Task: estimate the PBE+D3 result for MgHgBr4 in #115 (remark: without LO-TO splitting).
Answer: ω_max(Γ) 340 cm-1

Task: estimate the HSE06@PBE result for tetragonal SrSnO3 in I4/mcm (+2.25% uniaxial strain along [001]).
Answer: theoretical band gap Eg 3.37 eV
Experiment gives unstrained SrSnO3 (Pnma) a band gap of 4.1 eV.